Measurements on Ba2Cd (I4/mmm) find a volume of 46.23 Å³/atom (diffraction). r2SCAN+rVV10 predicts that Ba2Cd (I4/mmm) has a mean atomic volume of 45.9 Å3/atom. r2SCAN+rVV10 predicts that BaCaPrBiO6 (P-1) has a shear modulus G of 50 GPa and a tensile modulus of 132 GPa.